Na4SnGeBr2Cl6 [Cm] was studied in G0W0 with spin-orbit coupling, where its calculated bandgap equals 3.5 eV.
Within HSE06, Tl₂PtSe₂ [Pbam] is found to have a calculated bandgap of 0.3 eV.
Within HSE06, LiAu [F4̄3m] is found to have a calculated bandgap of 1.7 eV.
WAlP₂S [P3̄m1] was studied in HSE06, where its calculated bandgap equals 1.1 eV.
Within DD-RSH-CAM, NaBC5 [P-6m2] is found to have a calculated bandgap of 0.7 eV.
Within HSE06, Ba₂LaGaO₅ [P2₁/c] is found to have a calculated bandgap of 5.3 eV.
Within G0W0 with spin-orbit coupling, GeNb₉O₉Cl₂₀F [Cm] is found to have a calculated bandgap of 2.2 eV.
BaTa6O16 [Amm2] was studied in r²SCANh, where its calculated bandgap equals 3.6 eV.
Within HSE06, Mg₂AsI₆Br [P1̄] is found to have a calculated bandgap of 3.3 eV.
LiInSi [P6₃mc] was studied in HSE06, where its calculated bandgap equals 0.4 eV.
2Ha-TaSe₂ was studied in optB86b-vdW, where its calculated bandgap equals 0.0 eV. In experiments on it, the band gap is 0 eV (a metal, no gap).
Within HSE06, Cs₂I₄O₁₁ [P2₁] is found to have a calculated bandgap of 4.4 eV.
CuAuB2Se4 [I-4] was studied in HSE06, where its calculated bandgap equals 2.4 eV.
Within HSE06, Ho6PoO12 [R-3] (remark: 4f levels left out) is found to have a calculated bandgap of 2.8 eV.
TlPb₆NiSbSi₆O₂₁ [R3̄] was studied in HSE06, where its calculated bandgap equals 3.6 eV.
Pb₂OF₂ [P4₂/nmc] was studied in G0W0 with spin-orbit coupling, where its calculated bandgap equals 4.7 eV.
defect chalcopyrite ZnGa2S4 [I-4] was studied in HSE06, where its calculated bandgap equals 3.5 eV.
Within PBEsol, Ca₂TcC₂ [Pnma] is found to have a calculated bandgap of 0.0 eV.
Within r²SCAN, Mg₅Al₆O₁₄ [P2/m] is found to have a calculated bandgap of 5.5 eV.
HoGeF7 [P21/c] was studied in r²SCAN0 (remark: 4f levels left out), where its calculated bandgap equals 10.3 eV.
MgTi2O5 [Cc] was studied in HSE06, where its calculated bandgap equals 4.6 eV. In the lab, MgTi2O5 (alloy, Cmcm) shows a band gap of 3.4 eV.
Within r²SCAN+rVV10, Ga4Ti4Ta3NbO24 [Pm] is found to have a calculated bandgap of 2.4 eV.
SrLaAl3O7 [Cmm2] was studied in HSE06, where its calculated bandgap equals 6.1 eV.
β-As₂Te₃ (NSP calculation) was studied in rev-vdW-DF2, where its calculated bandgap equals 0.1 eV. In experiments on As2Te3 (amorphous), the optical gap is 0.83 eV (300 K, liquid quenched).
BSO₄F [P3] was studied in GW (G₀W₀@r²SCAN), where its calculated bandgap equals 11.3 eV.
Within HSE06, Sr₈As₅Br [I4̄] is found to have a calculated bandgap of 1.9 eV.
Within r²SCAN, Y6Al2BC [Fm-3m] is found to have a calculated bandgap of 0.0 eV.
half-Heusler TaIrSn (start: r²SCAN) was studied in GW (G₀W₀@r²SCAN), where its calculated bandgap equals 1.3 eV. As measured, it has an optical gap of 2.4 eV (diffuse reflectance).
Dy₆ReO₁₂ [R3̄] was studied in HSE06 (remark: 4f levels left out), where its calculated bandgap equals 1.7 eV.
KBeAlAsP [Imm2] was studied in HSE06, where its calculated bandgap equals 1.9 eV.
Ti₃Te [Pm3̄n] was studied in r²SCAN+rVV10, where its calculated bandgap equals 0.0 eV.
In₄As₂Se₉ [P31m] was studied in r²SCAN+rVV10, where its calculated bandgap equals 0.4 eV.